First-principles data

Task: estimate the r2SCAN result for the tetragonal yttrium dicarbide(001) surface (space group I4/mmm).
Answer: WF 4.2 eV

Task: estimate the r2SCAN result for the MnFeCo₆(001) surface (space group Amm2).
Answer: surface energy σ 2.4 J m-2

Q: What does r2SCANh give for Ag₈CuAs₇Se₁₆ (space group P1̄)?
A: The V/N is 23 Å³ per atom.

Q: What does r2SCAN, with faces that a learned potential relaxed and DFT didn't give for Y4SnN3 (space group P63/mmc)?
A: The E_form of a 5 nm particle from MLFF-relaxed slabs not re-relaxed in DFT is -1.414 eV/atom.

Q: What does HSE06 give for YAg₃P₂S₈ (space group C2/c)?
A: The calculated smallest valence-to-conduction band separation at the same k-point is 3.04 eV and the calculated E_g (with SOC) is 2.98 eV.

Task: estimate the r2SCAN result for Zr₂GaN (space group P6₃/mmc).
Answer: B_0 156 GPa

Q: What does HSE06 give for Pb₁₅MgZr₁₆O₄₈ (space group Imm2) (remark: with spin-orbit coupling)?
A: The energy above the convex hull of competing phases is 74 meV/atom.

Q: What does r2SCAN give for WC-type vanadium nitride (space group P6̄m2)?
A: The enthalpy of formation is -1.4 eV/atom.
When VN (B1, Fm-3m) is measured, the formation enthalpy is -217.3 kJ/mol.

Q: What does HSE06, as a correction to r2SCAN+rVV10 give for the NaInTe₂(100) surface (space group I4/mcm)?
A: The IP (HSE06) is 5.70 eV and the HSE06 electron affinity of the most stable surface is 4.41 eV.

Task: estimate the r2SCAN result for the Sc₃PN(121) surface (space group Pnma).
Answer: surface energy σ 1.6 J m-2

Task: estimate the a search for hops corrected in HSE06 (with a learned potential, which alone relaxed some or all structures) result for TiGeO₄ (space group Cmmm) (remark: here with no correction for the supercell's size).
Answer: copper interstitial migration energy along the most favorable pathway (HSE06) 0.191 eV

Q: What does r2SCAN give for the GaAl₂As₃(133̄) surface (space group Cc)?
A: The surface energy σ is 0.8 J m-2.

Q: What does r2SCAN+rVV10 give for monoclinic chromium tribromide?
A: The density is 4.55 g/cc, the energy above the convex hull of competing phases is -249 meV/atom and the E_coh is 3.12 eV/atom.
In experiments on CrBr3 (R-3), the density is 4.75 g/cm³ (X-ray) and the cohesive energy is 2.94 eV per atom (heats of formation).

Task: estimate the r2SCAN+rVV10 result for the Zr₂₄P₈H(010) surface (space group P2).
Answer: surface energy σ 2.1 J m-2

Q: What does r2SCAN+rVV10 give for Ti3V2Ge3 (space group P63/mcm)?
A: The density is 6.41 g/cc, the energy above the convex hull of competing phases is -29 meV/atom, the E_coh is 5.30 eV/atom and the DOS at E_F is 0.43 per eV per atom.

Task: estimate the r2SCAN result for α-praseodymium metaborate.
Answer: V/N 10 Å³ per atom
Experimentally, it has a volume of 10.23 Å³/atom (diffraction).